First-principles data

At the EAM (force field) level, L10 CoPd shows a volume of 13.2 Å³/atom.
According to rSCAN, tetragonal ScNbO4 [P-4m2, no. 115] has a calculated smallest direct gap of 2.562 eV. In experiments on ScNbO4 (monoclinic wolframite-type, P2/c), the band gap is 4.8 eV (powder, UV-vis diffuse reflectance).